DFT results

## Sc4N3 [C2/m]
r²SCAN results
G: 118 GPa
tensile modulus: 284 GPa

## ZrTi2O6 [P1], interstitial Co
the study of a defect in HSE06 (with r²SCAN's lattice and size correction) results
HSE06 trap depth of the deepest defect level, relative to the nearest band edge: 1.75 eV

## RbKTe2 [Pmc2_1]
the study of doping limits (r²SCAN+rVV10, against HSE06's band edges) results
p-type doping limit relative to the valence band maximum: -0.74 eV

## L12 Mn3Sb [Pm-3m]
r²SCAN results
bulk modulus B0: 70 GPa

## (100) DyCoSi2 surface [Cmcm], treated as non-magnetic
r²SCAN results
surface energy per unit area: 1.80 J/m^2

## La2Rh4Bi3 [Cmce]
r²SCAN results
mean atomic volume: 22.1 Å3/atom

## Na3Mg4Sn4 [Immm]
r²SCAN+rVV10 results
remark: with most of the surface rearranged
elongation of the crystal's equilibrium form: 1.01
Wulff shape flatness: 1.029
percentage of total facet area from the dominant form in the equilibrium morphology: 30 %
⟨γ⟩_Wulff: 0.59 J/m^2
ΔEf (5 nm particle): -0.100 eV atom⁻¹
sphericity (Wulff construction): 0.94

## Li4AlZrSi2O8(PO4) [Cc]
r²SCAN results
ρ: 3.03 g cm⁻³
decomposition energy (negative if stable): 124 meV atom⁻¹
atomisation energy per atom: 5.82 eV atom⁻¹

## MgGa2SnN4 [I-42m]
r²SCAN results
ionisation energy of a hydrogen-like donor: 23.3 meV
effective Bohr radius of a hydrogenic donor: 30.4 Å
total (electronic + ionic) dielectric constant ε0 for screening of a point charge: 10.1

## Y2IrO6 [P2_12_12_1]
r²SCAN results
mean atomic volume: 13.1 Å3/atom

## NdNi2As2 [I4/mmm]
r²SCAN results
ρ: 8.22 g cm⁻³
decomposition energy (negative if stable): 24 meV atom⁻¹
N(EF): 0.37 per eV per atom

## CoNiSi4 [P4/mmm]
r²SCAN results
ρ: 5.04 g cm⁻³
decomposition energy (negative if stable): -27 meV atom⁻¹
atomisation energy per atom: 5.09 eV atom⁻¹
N(EF): 0.17 per eV per atom

## (221) CsCl-type USb surface
r²SCAN results
work function φ: 3.73 eV

## Ca4CuGa3 [Amm2]
r²SCAN+rVV10 results
G: 22 GPa
tensile modulus: 54 GPa

## ZrMoN2 [Pnma]
r²SCAN results
bulk modulus B0: 292 GPa

## (111) beta-MgPd3 surface [Pm-3m]
r²SCAN results
surface energy per unit area: 1.37 J/m^2

## Dion–Jacobson layered perovskite CsBa2Nb3O10
HSE06 results
theoretical band gap: 2.77 eV
lab value: optical gap = 3.25 eV (with about 10% of Ba₃Nb₅O₁₅ in the sample, at an unstated temperature, by diffuse reflectance, on a powder)

## BaCuSeF [P4/nmm]
r²SCAN+rVV10 results
mean atomic volume: 20.1 Å3/atom

## BaSr3Zr4O12 [I4mm], (110) surface
band alignment in G0W0 (on r²SCAN's bands) results
remark: the crystal distorts in a learned potential
G0W0 ionization potential: 7.49 eV
electron affinity χ at the G_0W_0 level: 2.13 eV

## zircon-type DyCrO4
HSE06 results
enthalpy of formation: -2.59 eV atom⁻¹

## Dy3NTe3 [P2_1/c]
r²SCAN+rVV10 results
remark: 4f levels left out
theoretical band gap: 1.42 eV

## (20-1) KTa2Te4 surface [C2/m]
r²SCAN results
surface energy per unit area: 0.26 J/m^2

## Ca3Co2Sn7 [Cmmm]
r²SCAN results
ρ: 6.17 g cm⁻³
decomposition energy (negative if stable): 80 meV atom⁻¹
atomisation energy per atom: 3.54 eV atom⁻¹
N(EF): 0.60 per eV per atom

## Pd7Te3 [C2/m]
r²SCAN results
bulk modulus B0: 108 GPa